Calculated properties

tetragonal Sr$_{2}$TiFeO$_{6}$ (P4/mmm) by DFT (PBEsol) => near-Fermi-level density of states (DOS, window half-width ≈ 0.2 eV) 0.267 states/eV per atom, spin polarisation in the vicinity of the Fermi level -77.94 %, largest local spin magnetic moment μ$_{spin}$ 2.280 Bohr magnetons
monoclinic Fe$_{3}$CoMn$_{3}$ (Cm), (100) in-plane biaxial strain of +0.5% by DFT (PBEsol) (remark: doubtful) => near-Fermi-level density of states (DOS, window half-width ≈ 0.2 eV) 1.554 states/eV per atom, strain energy 0.758 meV per atom, average in-plane stress (σ$_{xx}$ + σ$_{yy}$)/2 (tensile > 0) 2.357 GPa
fcc Rh, at 3 GPa by LAK => near-Fermi-level density of states (DOS, window half-width ≈ 0.2 eV) 1.338 states/eV per atom, average Fermi velocity 5.990 10⁵ m/s
tetragonal RuIrSi$_{4}$ (P4/mmm) by DFT (PBE) => near-Fermi-level density of states (DOS, window half-width ≈ 0.2 eV) 0.564 states/eV per atom
orthorhombic Ta$_{2}$VC$_{3}$ (Immm), (100) in-plane biaxial strain of +1.5% by DFT-LDA => near-Fermi-level density of states (DOS, window half-width ≈ 0.2 eV) 0.428 states/eV per atom, average in-plane stress (σ$_{xx}$ + σ$_{yy}$)/2 (tensile > 0) 10.03 GPa
cubic MgAuZn$_{2}$ (Fm-3m) by DFT (PBEsol) => near-Fermi-level density of states (DOS, window half-width ≈ 0.2 eV) 0.191 states/eV per atom, average Fermi velocity 13.94 10⁵ m/s
monoclinic ordered NiSi$_{0.25}$Ge$_{0.75}$ (Pm) by optB88-vdW => near-Fermi-level density of states (DOS, window half-width ≈ 0.2 eV) 0.307 states/eV per atom
orthorhombic NiCu$_{2}$Al (Cmmm) by LAK => near-Fermi-level density of states (DOS, window half-width ≈ 0.2 eV) 0.497 states/eV per atom, average Fermi velocity 4.894 10⁵ m/s
tetragonal PtCoB$_{2}$ (I-4m2), with the lattice vectors of FeCoB$_{2}$ by DFT (PBE) => near-Fermi-level density of states (DOS, window half-width ≈ 0.2 eV) 0.265 states/eV per atom
AuCr2FeO4 (C2/m) by DFT (PBE) => near-Fermi-level density of states (DOS, window half-width ≈ 0.2 eV) 0.337 states/eV per atom, spin polarisation in the vicinity of the Fermi level -98.08 %, largest local spin magnetic moment μ$_{spin}$ 2.754 Bohr magnetons
orthorhombic InLiMn$_{2}$O$_{4}$ (Pmm2) by rSCAN => near-Fermi-level density of states (DOS, window half-width ≈ 0.2 eV) 0.064 states/eV per atom, spin polarisation in the vicinity of the Fermi level 77.44 %, largest local spin magnetic moment μ$_{spin}$ 4.504 Bohr magnetons
Sr2TaSnO6 (P4/mmm) by DFT (PBEsol) (remark: doubtful) => near-Fermi-level density of states (DOS, window half-width ≈ 0.2 eV) 0.127 states/eV per atom
tetragonal Cu$_{2}$NI (P-4m2) by DFT (PBE) => near-Fermi-level density of states (DOS, window half-width ≈ 0.2 eV) 0.717 states/eV per atom, average Fermi velocity 3.000 10⁵ m/s
monoclinic PdNiGe$_{2}$ (P2$_{1}$/m), +3% (001) biaxial strain, out-of-plane dimension fixed by DFT (PBEsol) => near-Fermi-level density of states (DOS, window half-width ≈ 0.2 eV) 0.328 states/eV per atom, strain energy 24.75 meV per atom, average in-plane stress (σ$_{xx}$ + σ$_{yy}$)/2 (tensile > 0) 8.585 GPa
orthorhombic FeIrNi (Imm2) by DFT (PBEsol) (remark: not the ground state; doubtful) => near-Fermi-level density of states (DOS, window half-width ≈ 0.2 eV) 1.236 states/eV per atom, average Fermi velocity 2.816 10⁵ m/s
gray tin (Sn) by DFT (PBEsol) => near-Fermi-level density of states (DOS, window half-width ≈ 0.2 eV) 0.065 states/eV per atom
Ba2CoMoO6 (Fm-3m), at 10 GPa by PBEsol+U => near-Fermi-level density of states (DOS, window half-width ≈ 0.2 eV) 0.419 states/eV per atom, spin polarisation in the vicinity of the Fermi level -100 %, largest local spin magnetic moment μ$_{spin}$ 2.729 Bohr magnetons; vs experiment: Ba2CoMoO6 (Fm-3m) at ambient pressure: ordered moment 2 μB (for Co, 4 K, neutron diffraction)
hexagonal ZrMoN$_{2}$ (P-6m2), (0001) in-plane biaxial strain of +0.5% by DFT (PBE) => near-Fermi-level density of states (DOS, window half-width ≈ 0.2 eV) 0.434 states/eV per atom, average Fermi velocity 4.411 10⁵ m/s, strain energy 1.165 meV per atom, average in-plane stress (σ$_{xx}$ + σ$_{yy}$)/2 (tensile > 0) 2.460 GPa
tetragonal CaPd$_{2}$As$_{2}$ (I4/mmm) by DFT (PBE) => near-Fermi-level density of states (DOS, window half-width ≈ 0.2 eV) 0.364 states/eV per atom
CoCuAl5 (Cm), +2.4% uniaxial strain along [010], other dimensions held by DFT (PBEsol) => near-Fermi-level density of states (DOS, window half-width ≈ 0.2 eV) 0.396 states/eV per atom, strain energy 5.486 meV per atom, stress along the uniaxial loading direction (positive for tension) 4.988 GPa
trigonal AuIn$_{2}$Sb$_{2}$ (P-3m1), at 0.5 GPa by DFT (PBEsol) (remark: doubtful) => near-Fermi-level density of states (DOS, window half-width ≈ 0.2 eV) 0.483 states/eV per atom
breithauptite (NiSb) (P63/mmc) by AM05 => near-Fermi-level density of states (DOS, window half-width ≈ 0.2 eV) 0.534 states/eV per atom, average Fermi velocity 5.906 10⁵ m/s
trigonal AlMoN$_{2}$ (P-3m1) by DFT (PBEsol) => near-Fermi-level density of states (DOS, window half-width ≈ 0.2 eV) 0.278 states/eV per atom, average Fermi velocity 6.560 10⁵ m/s
orthorhombic CoNiB$_{2}$ (Amm2) by DFT (PBE) => near-Fermi-level density of states (DOS, window half-width ≈ 0.2 eV) 0.528 states/eV per atom, average Fermi velocity 3.220 10⁵ m/s
orthorhombic NiSi (Pnma), +2% strain along the [001] axis, no transverse cell relaxation by DFT (PBEsol) => near-Fermi-level density of states (DOS, window half-width ≈ 0.2 eV) 0.309 states/eV per atom
orthorhombic FeCoPtMn (Pmmm) by DFT (PBEsol) (remark: not the ground state) => near-Fermi-level density of states (DOS, window half-width ≈ 0.2 eV) 1.525 states/eV per atom, average Fermi velocity 2.569 10⁵ m/s, spin polarisation in the vicinity of the Fermi level 44.21 %, largest local spin magnetic moment μ$_{spin}$ 1.946 Bohr magnetons
Mg3Sn (Pm-3m) by DFT (PBEsol) => near-Fermi-level density of states (DOS, window half-width ≈ 0.2 eV) 0.396 states/eV per atom, average Fermi velocity 9.645 10⁵ m/s
tetragonal CoCu$_{5}$ (P4/mmm) by DFT (PBE) => near-Fermi-level density of states (DOS, window half-width ≈ 0.2 eV) 0.576 states/eV per atom, spin polarisation in the vicinity of the Fermi level -47.93 %, largest local spin magnetic moment μ$_{spin}$ 1.653 Bohr magnetons
half-Heusler NiMnSb (F-43m), -1.2% strain applied along the [001] axis by DFT (PBE) => near-Fermi-level density of states (DOS, window half-width ≈ 0.2 eV) 0.252 states/eV per atom, average Fermi velocity 7.916 10⁵ m/s, spin polarisation in the vicinity of the Fermi level 94.83 %, largest local spin magnetic moment μ$_{spin}$ 3.682 Bohr magnetons, strain energy 0.892 meV per atom, stress along the uniaxial loading direction (positive for tension) -1.388 GPa; vs experiment: unstrained NiMnSb (half-Heusler, F-43m): ordered moment 3.85 μB (for Mn, spin moment only, XMCD sum rules)
trigonal V$_{3}$Ta$_{3}$C$_{4}$ (P-3m1), at 5 GPa by DFT (PBE) => near-Fermi-level density of states (DOS, window half-width ≈ 0.2 eV) 0.553 states/eV per atom, spin polarisation in the vicinity of the Fermi level 4.24 %, largest local spin magnetic moment μ$_{spin}$ 0.733 Bohr magnetons
hexagonal YNbSe$_{2}$Te$_{2}$ (P-6m2), at 8 GPa by LDA (VWN) => near-Fermi-level density of states (DOS, window half-width ≈ 0.2 eV) 0.958 states/eV per atom
gamma-TiAl, with the lattice vectors of TiGa by WC => near-Fermi-level density of states (DOS, window half-width ≈ 0.2 eV) 0.881 states/eV per atom, average Fermi velocity 3.746 10⁵ m/s, G$_{H}$ 74.83 GPa, isotropic Young's modulus in the Voigt–Reuss–Hill (VRH) scheme 190.3 GPa, second-order elastic constant C$_{11}$ 226.2 GPa, second-order elastic constant C$_{12}$ 75.68 GPa; vs experiment: unstrained TiAl (γ, P4/mmm): shear modulus 75.7 GPa (298 K), Young's modulus 170 GPa (298 K, approximate)